| Crystal | Space group | Case | Method | Remark | Result | expt. |
|---|---|---|---|---|---|---|
| carbon | Fd$\bar{3}$m | +2% (001) biaxial strain | PET-OMAD-S+D3(BJ) (machine-learned potential) | - | mean lattice thermal conductivity at 300 K 1793 W/(m K); lattice thermal conductivity across the c axis at 300 K 1805 W/(m K); lattice thermal conductivity along the c axis at 300 K 1767 W/(m K); mean lattice thermal conductivity at 300 K with a single isotope of each element 2421 W/(m K) | unstrained C (diamond, Fd-3m): thermal conductivity = 2000 W/(m K), thermal conductivity = 2000 W/(m K) (293 K), thermal conductivity = 2100 W/(m K) (typical value) |
| GaAlP2 | P-4m2 | - | PET-MAD-S 1.6 (machine-learned potential) | - | mean lattice thermal conductivity at 300 K 48.76 W/(m K); lattice thermal conductivity across the c axis at 300 K 53.56 W/(m K); lattice thermal conductivity along the c axis at 300 K 39.15 W/(m K); mean lattice thermal conductivity at 300 K with a single isotope of each element 50.14 W/(m K) | - |
| wurtzite cadmium selenide | P6$_3$mc | -2% (0001) biaxial strain | PET-OMat-S (machine-learned potential) | - | mean lattice thermal conductivity at 300 K 7.615 W/(m K); lattice thermal conductivity across the c axis at 300 K 6.778 W/(m K); lattice thermal conductivity along the c axis at 300 K 9.289 W/(m K); mean lattice thermal conductivity at 300 K with a single isotope of each element 7.816 W/(m K) | unstrained CdSe (P63mc): thermal conductivity = 0.063 W/(cm K) (300 K); unstrained CdSe (hexagonal, P63mc): thermal conductivity = 6.9 W/(m K) (single crystal, along c); unstrained CdSe (hexagonal, point group 6mm, P63mc): thermal conductivity = 6.2 W/(m K) (single crystal, in the basal plane, 293 K) |
| zinc-blende AlAs | F-43m | - | PBEsol | - | mean lattice thermal conductivity at 300 K 72.93 W/(m K); mean lattice thermal conductivity at 300 K with a single isotope of each element 72.93 W/(m K) | thermal conductivity = 0.91 W/(cm K) (zincblende, 300 K) |
| cristobalite-type boron phosphate | I$\bar{4}$ | +1.5% (100) biaxial strain | PET-OMAD-S+D3(BJ) (machine-learned potential) | - | mean lattice thermal conductivity at 300 K 44.41 W/(m K); lattice thermal conductivity across the c axis at 300 K 45.79 W/(m K); lattice thermal conductivity along the c axis at 300 K 41.65 W/(m K); mean lattice thermal conductivity at 300 K with a single isotope of each element 44.61 W/(m K) | - |
| silicon carbide | P3m1 | ε_[1$\bar{1}$00] = +2%, uniaxial | PET-OMAD-S (machine-learned potential) | - | mean lattice thermal conductivity at 300 K 273.5 W/(m K); lattice thermal conductivity across the c axis at 300 K 310.9 W/(m K); lattice thermal conductivity along the c axis at 300 K 198.9 W/(m K); mean lattice thermal conductivity at 300 K with a single isotope of each element 304.4 W/(m K) | unstrained SiC (6H, P63mc): thermal conductivity = 273 W/(m K) (single crystal, along c, 300 K, semi-insulating); unstrained SiC (hexagonal (listed as wurtzite), P63mc): thermal conductivity = 4.9 W/(cm K); unstrained SiC (α, P63mc): thermal conductivity = 490 W/(m K) (in the basal plane) |
| rhombohedral aluminum carbide | - | - | PET-OMat-S (machine-learned potential) | - | mean lattice thermal conductivity at 300 K 23.12 W/(m K); lattice thermal conductivity across the c axis at 300 K 24.50 W/(m K); lattice thermal conductivity along the c axis at 300 K 20.36 W/(m K); mean lattice thermal conductivity at 300 K with a single isotope of each element 23.17 W/(m K) | - |
| aluminum nitride | F$\bar{4}$3m | - | PBEsol | - | mean lattice thermal conductivity at 300 K 285.2 W/(m K); mean lattice thermal conductivity at 300 K with a single isotope of each element 285.7 W/(m K) | AlN (P63mc): thermal conductivity = 170 W/(m K) (packaging ceramic) |
| Ga$_2$AlSb$_3$ | I$\bar{4}$m2 | - | PET-MAD-S 1.6+D3(BJ) (machine-learned potential) | - | mean lattice thermal conductivity at 300 K 37.49 W/(m K); lattice thermal conductivity across the c axis at 300 K 40.67 W/(m K); mean lattice thermal conductivity at 300 K with a single isotope of each element 38.22 W/(m K) | - |
| lithium calcium germanate | I$\bar{4}$2m | - | PET-OMAD-S (machine-learned potential) | - | mean lattice thermal conductivity at 300 K 6.370 W/(m K); lattice thermal conductivity across the c axis at 300 K 7.361 W/(m K); lattice thermal conductivity along the c axis at 300 K 4.388 W/(m K); mean lattice thermal conductivity at 300 K with a single isotope of each element 6.473 W/(m K) | - |
| zinc-blende ZnS | - | pressurized to 3 GPa | PBEsol | - | mean lattice thermal conductivity at 300 K 45.35 W/(m K); mean lattice thermal conductivity at 300 K with a single isotope of each element 54.37 W/(m K) | ZnS (zincblende, F-43m) at ambient pressure: thermal conductivity = 26.4 W/(m K) (273 K, natural mineral) |
| beta-strontium cyanamide | R$\bar{3}$m | +0.8% (0001) biaxial strain | PBEsol | doubtful | mean lattice thermal conductivity at 300 K 9.232 W/(m K); lattice thermal conductivity across the c axis at 300 K 8.874 W/(m K); lattice thermal conductivity along the c axis at 300 K 9.949 W/(m K); mean lattice thermal conductivity at 300 K with a single isotope of each element 9.265 W/(m K) | - |
| GaScIn$_2$N$_4$ | R3m | - | PET-OMat-S+D3(BJ) (machine-learned potential) | - | mean lattice thermal conductivity at 300 K 4.067 W/(m K); lattice thermal conductivity across the c axis at 300 K 4.615 W/(m K); mean lattice thermal conductivity at 300 K with a single isotope of each element 4.073 W/(m K) | - |
| cubic boron nitride | - | -3% (110) biaxial strain | PET-MAD-S 1.6 (machine-learned potential) | - | mean lattice thermal conductivity at 300 K 1049 W/(m K); mean lattice thermal conductivity at 300 K with a single isotope of each element 2034 W/(m K) | unstrained BN (cubic, F-43m): thermal conductivity = 760 W/(m K) (300 K) |
| antifluorite lithium selenide | Fm$\bar{3}$m | pressurized to 2 GPa | PET-OMat-S+D3(BJ) (machine-learned potential) | - | mean lattice thermal conductivity at 300 K 20.56 W/(m K); mean lattice thermal conductivity at 300 K with a single isotope of each element 23.91 W/(m K) | - |
| marcasite-type iron diselenide | Pnnm | pressurized to 6 GPa | PET-OMat-S (machine-learned potential) | - | mean lattice thermal conductivity at 300 K 35.63 W/(m K); mean lattice thermal conductivity at 300 K with a single isotope of each element 42.90 W/(m K) | FeSe2 (Pnnm) at ambient pressure: thermal conductivity = 7.96 W/(m K) (polycrystal, 99.7% dense, 300 K, less the electrons' part, laser flash) |
| rutile ZnF2 | P42/mnm | - | PET-OMAD-S (machine-learned potential) | - | mean lattice thermal conductivity at 300 K 7.210 W/(m K); lattice thermal conductivity across the c axis at 300 K 6.398 W/(m K); lattice thermal conductivity along the c axis at 300 K 8.834 W/(m K); mean lattice thermal conductivity at 300 K with a single isotope of each element 7.283 W/(m K) | - |
| beryllium telluride | F$\bar{4}$3m | +3.6% (110) biaxial strain | PET-MAD-S 1.6 (machine-learned potential) | - | mean lattice thermal conductivity at 300 K 44.80 W/(m K); mean lattice thermal conductivity at 300 K with a single isotope of each element 57.24 W/(m K) | - |
| TiSi$_2$C$_3$ | P3m1 | +0.75% (0001) biaxial strain | PET-OMat-S (machine-learned potential) | - | mean lattice thermal conductivity at 300 K 99.49 W/(m K); lattice thermal conductivity across the c axis at 300 K 122.2 W/(m K); lattice thermal conductivity along the c axis at 300 K 54.13 W/(m K); mean lattice thermal conductivity at 300 K with a single isotope of each element 110.5 W/(m K) | - |
| stishovite (silica) | - | ε_[110] = -3.6%, uniaxial | PET-OMAD-S (machine-learned potential) | - | mean lattice thermal conductivity at 300 K 98.53 W/(m K); lattice thermal conductivity across the c axis at 300 K 86.09 W/(m K); lattice thermal conductivity along the c axis at 300 K 123.4 W/(m K); mean lattice thermal conductivity at 300 K with a single isotope of each element 100.9 W/(m K) | unstrained SiO2 (P42/mnm): thermal conductivity = 80 W/(m K) (single crystal, 295 K, time-domain thermoreflectance) |
| zinc-blende indium phosphide | - | - | PET-OMAD-S (machine-learned potential) | - | mean lattice thermal conductivity at 300 K 59.23 W/(m K); mean lattice thermal conductivity at 300 K with a single isotope of each element 59.86 W/(m K) | thermal conductivity = 68 W/(m K) (300 K, handbook value) |
| BAlN2 | P3m1 | - | PBEsol | doubtful | mean lattice thermal conductivity at 300 K 32.18 W/(m K); lattice thermal conductivity across the c axis at 300 K 26.58 W/(m K); lattice thermal conductivity along the c axis at 300 K 43.39 W/(m K); mean lattice thermal conductivity at 300 K with a single isotope of each element 32.48 W/(m K) | - |
| Al$_3$PAs$_2$ | P3m1 | -1% (10$\bar{1}$0) biaxial strain | PET-OMat-S+D3(BJ) (machine-learned potential) | - | mean lattice thermal conductivity at 300 K 47.64 W/(m K); lattice thermal conductivity across the c axis at 300 K 52.34 W/(m K); lattice thermal conductivity along the c axis at 300 K 38.26 W/(m K); mean lattice thermal conductivity at 300 K with a single isotope of each element 47.64 W/(m K) | - |
| Al$_2$PSb | P$\bar{4}$m2 | pressurized to 2 GPa | PET-OMAD-S+D3(BJ) (machine-learned potential) | - | mean lattice thermal conductivity at 300 K 27.06 W/(m K); lattice thermal conductivity across the c axis at 300 K 28.94 W/(m K); lattice thermal conductivity along the c axis at 300 K 23.30 W/(m K); mean lattice thermal conductivity at 300 K with a single isotope of each element 27.49 W/(m K) | - |
| wurtzite beryllium sulfide | - | - | PET-OMat-S (machine-learned potential) | - | mean lattice thermal conductivity at 300 K 121.1 W/(m K); lattice thermal conductivity across the c axis at 300 K 123.7 W/(m K); lattice thermal conductivity along the c axis at 300 K 116.0 W/(m K); mean lattice thermal conductivity at 300 K with a single isotope of each element 129.4 W/(m K) | - |
| delafossite YCuO2 | R-3m | - | PET-OMAD-S+D3(BJ) (machine-learned potential) | - | mean lattice thermal conductivity at 300 K 14.00 W/(m K); lattice thermal conductivity across the c axis at 300 K 13.03 W/(m K); lattice thermal conductivity along the c axis at 300 K 15.94 W/(m K); mean lattice thermal conductivity at 300 K with a single isotope of each element 14.13 W/(m K) | - |
| dolomite (CaMgC$_2$O$_6$) | - | pressurized to 3 GPa | PET-MAD-S 1.6 (machine-learned potential) | - | mean lattice thermal conductivity at 300 K 7.648 W/(m K); lattice thermal conductivity across the c axis at 300 K 8.055 W/(m K); lattice thermal conductivity along the c axis at 300 K 6.835 W/(m K); mean lattice thermal conductivity at 300 K with a single isotope of each element 7.702 W/(m K) | CaMgC2O6 (dolomite, R-3) at ambient pressure: thermal conductivity = 5.5 W/(m K) (polycrystal, 298 K), thermal conductivity = 4.7 W/(m K) (single crystal, in the basal plane, 298 K), thermal conductivity = 4.3 W/(m K) (single crystal, along c, 298 K) |
| KLiSe | P4/nmm | - | PET-OMat-S (machine-learned potential) | - | mean lattice thermal conductivity at 300 K 2.837 W/(m K); lattice thermal conductivity across the c axis at 300 K 3.379 W/(m K); lattice thermal conductivity along the c axis at 300 K 1.755 W/(m K); mean lattice thermal conductivity at 300 K with a single isotope of each element 2.947 W/(m K) | - |
| In2AlN3 | P-3m1 | +1.5% shear strain between [0001] and [11-20] | PET-OMAD-S+D3(BJ) (machine-learned potential) | - | mean lattice thermal conductivity at 300 K 9.430 W/(m K); lattice thermal conductivity across the c axis at 300 K 9.528 W/(m K); lattice thermal conductivity along the c axis at 300 K 9.233 W/(m K); mean lattice thermal conductivity at 300 K with a single isotope of each element 9.438 W/(m K) | - |
| rock-salt zinc oxide | - | - | PET-MAD-S 1.6+D3(BJ) (machine-learned potential) | - | mean lattice thermal conductivity at 300 K 13.41 W/(m K); mean lattice thermal conductivity at 300 K with a single isotope of each element 13.64 W/(m K) | ZnO (wurtzite, P63mc): thermal conductivity = 0.54 W/(cm K) (approximate value) |
| ScInN2 | P4/mmm | at 12 GPa | PET-OMat-S (machine-learned potential) | - | mean lattice thermal conductivity at 300 K 23.15 W/(m K); lattice thermal conductivity across the c axis at 300 K 25.31 W/(m K); lattice thermal conductivity along the c axis at 300 K 18.82 W/(m K); mean lattice thermal conductivity at 300 K with a single isotope of each element 23.18 W/(m K) | - |
| In$_4$P$_3$As | P$\bar{4}$m2 | - | PET-MAD-S 1.6 (machine-learned potential) | - | mean lattice thermal conductivity at 300 K 36.21 W/(m K); lattice thermal conductivity across the c axis at 300 K 38.42 W/(m K); lattice thermal conductivity along the c axis at 300 K 31.78 W/(m K); mean lattice thermal conductivity at 300 K with a single isotope of each element 36.32 W/(m K) | - |